With PBEsol, we obtain for monoclinic Cs2PbBr4 (cesium lead bromide) (space group C2/m) a volume per atom of 38.6 Å³ per atom.
Calculations on hexagonal SrRuO3 (strontium ruthenium oxide) (space group P6_3mc) (pressure: 15 GPa) with HSE06 yield a volume per atom of 11.7 Å³ per atom. When SrRuO3 (Pnma) at ambient pressure is measured, the volume is 12.08 Å³/atom (diffraction).
Calculations on TaWZr2S8 (space group P3m1) with HSE06+D3(BJ) yield a volume per atom of 19.3 Å³ per atom.
With PBEsol, we obtain for hexagonal WNiP (tungsten nickel phosphide) (space group P-62m) a volume per atom of 12.1 Å³ per atom.
With r2SCAN, we obtain for tetragonal Ni-Ag-Au compound Ni6AgAu (space group P4/mmm) (FM state) a volume per atom of 12.3 Å³ per atom.
Calculations on Nb10Si6C (space group P-31m) with PET-OMat-S (machine-learned potential) yield a volume per atom of 15.6 Å³ per atom.
With PBEsol, we obtain for rhombohedral Zr2BiAs (zirconium bismuth arsenide) (space group R-3m) a volume per atom of 22.6 Å³ per atom.
With SevenNet-l3i5 (machine-learned potential), we obtain for CoAgRu6 (space group P2/m) a volume per atom of 14.1 Å³ per atom.
Calculations on B2 Mo0.5W0.5 with HSE12s yield a volume per atom of 15.5 Å³ per atom.
Calculations on Cd5S4Se (space group I4/m) (+2% uniaxial strain along [001]) with LDA yield a volume per atom of 19.9 Å³ per atom.
Calculations on orthorhombic Ta-Ir compound TaIr2 (space group Cmmm) (-3% [100] uniaxial strain) with r2SCAN yield a volume per atom of 15.1 Å³ per atom.
With PET-OMat-S (machine-learned potential), we obtain for tetragonal Au2InAsSe4 (space group I-4) a volume per atom of 28.5 Å³ per atom.
With PBEsol, we obtain for Sc2AsTe (space group R-3m) (+3% uniaxial strain along [11-20]) a volume per atom of 22.4 Å³ per atom.
With PET-MAD-S 1.6+D3(BJ) (machine-learned potential), we obtain for trigonal Hg5ZnS4Te2 (space group P3m1) a volume per atom of 27.3 Å³ per atom.
Calculations on Mg4Hg3S6Se (space group R3m) with PBEsol yield a volume per atom of 24.3 Å³ per atom.
Calculations on tetragonal Cd5OTe4 (space group I-4m2) (-2.4% [001] uniaxial strain) with SevenNet-0+D3(BJ) (machine-learned potential) (remark: doubtful: it relaxed to a cell whose proportions differ from the given one's by over 8%) yield a volume per atom of 30.0 Å³ per atom.